Calculated properties

[r2SCAN meta-GGA] Mg2SbN3 [C2/m], no spin: mean atomic volume = 10.7 Å3/atom
[r2SCAN meta-GGA] Sc3GaO6 [Ia-3], (111) surface: IP = 6.48 eV
[r2SCAN meta-GGA] KLaSi(CN2)4 [P21212, orthorhombic], (0 0 1)-oriented surface: surface energy = 0.29 J/m²
[r2SCAN meta-GGA] MgMnAlS4 [Imma, orthorhombic]: net magnetization = 0.57 Bohr magnetons per atom
[r2SCAN meta-GGA] CaIn [Pm-3m, cubic], (1 1 0)-oriented surface: surface energy = 0.69 J/m²
[HSE06 hybrid DFT] Tl3NbSe4 [I-43m, cubic]: calculated bandgap = 2.63 eV
[r2SCAN meta-GGA] Sr3LaMg4 [P4/mmm]: degree of elongation of the equilibrium particle shape = 1, flatness of the equilibrium crystal shape = 1.03, surface area fraction of the dominant form on the equilibrium crystal shape = 39 %, mean specific surface energy of the Wulff polyhedron = 0.61 J/m², E_f of a 5 nm nanoparticle = 0.112 eV/atom, sphericity (Wulff construction) = 0.95
[HSE06 hybrid DFT] disodium ditungstate [Cmc21, orthorhombic]: mean atomic volume = 12.7 Å3/atom [expt.: Na2W2O7 (Cmce): volume 14.36 Å³/atom (diffraction)]
[r2SCAN meta-GGA] Sc4NiAg3 [P4/mmm]: mean atomic volume = 18.8 Å3/atom
[r2SCAN meta-GGA] Cu8InGa7O16 [P1, triclinic]: r2SCAN electronic dielectric constant = 7.26
[r2SCAN meta-GGA] Pd2HfGa [P63/mmc], (11-22) surface: workfunction = 4.09 eV
[r2SCAN meta-GGA] Y5Si3 [P63/mcm], interstitial Cl: Cl binding energy (one added atom) = 3.50 eV, ΔV_rel(Cl_i) = 8.2 Å3, change in total magnetization of the cell upon insertion of one Cl atom = 0.00 μ_B
[r2SCAN meta-GGA] Zr27TiTe26 [P-6m2]: density = 7.39 g/cm^3, ΔE vs. competing phases = 60 meV atom⁻¹, cohesive energy Ec = 4.97 eV/atom, density of states at the Fermi energy = 0.16 per eV per atom
[the study of a defect (r2SCAN, against HSE06's band edges)] NdTm3S6 [P21/m, monoclinic], Ag interstitial: defect formation enthalpy at mid-gap EF under the growth conditions most favourable to the defect = 0.90 eV, E_f(Ag_i) at EF = E_VBM + Eg/2 with μ_Ag at its elemental value = 0.90 eV
[r2SCAN meta-GGA] calcium titanium trioxide [R3c, rhombohedral]: shear modulus G = 79 GPa, Young's modulus E = 201 GPa [expt.: CaTiO3 (perovskite, Pnma): shear modulus 104 GPa]
[HSE06 hybrid DFT] Sr2LaGaO5 [Ima2, orthorhombic]: enthalpy of formation = -2.80 eV/atom